DFT results

1. InCdPS (space group No. 160), start: r²SCAN: G₀W₀@r2SCAN G0W0-corrected r2SCAN minimum direct band gap 1.64 eV, G₀W₀/r²SCAN gap difference E<sub>g</sub>(direct) − E<sub>g</sub>(fundamental) 0.00 eV
2. Hf<sub>3</sub>P<sub>2</sub> (space group No. 62): r²SCAN volume per atom 18 Å^3/atom [measured: volume 17.84 Å³/atom (293 K, diffraction)]